{"compound": "LaFeH₇", "space_group": "R3m, No. 160", "method": "HSE", "calculated minimum direct band gap [eV]": 3.53}
{"compound": "Pt₃TlPb₂", "space_group": "P6/mmm, No. 191", "method": "r²SCAN", "volume [Å³/atom]": 22.9}
{"compound": "GeO₂ incorporating 5% SnO₂ and 10^16 aluminum atoms per cm³, grown at 800 °C with anion share 1 under a hydrogen pressure of 10^0 bar and subsequently heat-treated at 800 °C", "method": "VASP (PBEsol)", "remark": "hydrogen from H2 or its compound with the anion, whichever gives it the lower chemical potential; an upper limit", "compensating charge density (log10 of the value in cm⁻³)": 12}
{"compound": "Mg₂Pt₂BiSb", "space_group": "R3m, No. 160", "method": "r²SCAN", "enthalpy of formation [eV per atom]": -0.69}
{"compound": "Li₂MoO₄", "space_group": "Pnma, No. 62", "method": "r²SCAN", "volume [Å³/atom]": 13.3, "measured": "Li2MoO4 (R-3): volume 13.49 Å³/atom (150 K, diffraction)"}
{"compound": "L12 Zr₃In", "method": "GGA-PBE", "volume [Å³/atom]": 22.4, "measured": "volume 22.18 Å³/atom (diffraction)"}
{"compound": "Tl2BiCu3Se4", "space_group": "P-1", "system": "element: Cu, temperature: 600, vacancies: 0", "method": "PET-MAD corrected by r²SCAN+rVV10, by classical dynamics", "log₁₀ of the 600 K Cu self-diffusivity D* (defect-free lattice, may be an upper limit) [log₁₀ of cm²/s]": -5.05, "log₁₀ Cu-ion conductivity (or upper bound) of the defect-free crystal at 600 K from MD with a DFT-corrected potential [S/cm]": -0.14, "activation energy for Cu diffusion in the perfect crystal from MD with a DFT-corrected potential [eV]": 0.12}
{"compound": "Ac₂Pt", "space_group": "Pnma, No. 62", "method": "r²SCAN", "density [g/cc]": 10.10, "ΔE vs. competing phases [meV atom⁻¹]": 65, "cohesion energy [eV per atom]": 5.08, "density of states at the Fermi level [per eV per atom]": 0.97}
{"compound": "Sn₂TeO₇", "space_group": "P2₁2₁2, No. 18", "method": "HSE", "calculated electronic band gap [eV]": 2.42}
{"compound": "Si: the Si(001) surface with 4 Cl and 2 Si added, structure 0bda2c", "method": "Our DFT code (PBEsol)", "E − E_start [eV]": -1.85}
{"compound": "Cu Σ5(310) with Y", "method": "GGA-PBE", "E_seg [eV per solute]": -2.18, "strengthening/embrittling energy (positive if embrittling) [eV per solute]": -0.614, "segregation energy E_seg of the most weakly bound solute atom [eV]": -2.18, "grain boundary excess volume per unit area [angstrom]": 1.34}
{"compound": "uncharged OV defect in a (+2, +2, −1.5)%-strained 3C-SiC crystal", "method": "ΔSCF r²SCAN", "zero-phonon line [eV]": 0.9658}
{"compound": "La₂Ru", "space_group": "Pnnm, No. 58", "method": "GGA-PBE", "enthalpy of formation [eV per atom]": -0.24}
{"compound": "25 nm Al₉Ga₁₀In₁₇N₃₆ film with Na–O defect complexes", "method": "HSE06 with charge correction", "defect energy level relative to the valence band maximum [eV]": 1.092}
{"compound": "HfO2: monoclinic HfO2 with 2 O added, in charge state −2, structure 9e8988", "method": "Our DFT code (PBEsol)", "E − E_start [eV]": -0.16}
{"compound": "half-Heusler YNiBi", "space_group": "F-43m, No. 216", "method": "r²SCAN", "enthalpy of formation [eV per atom]": -0.76}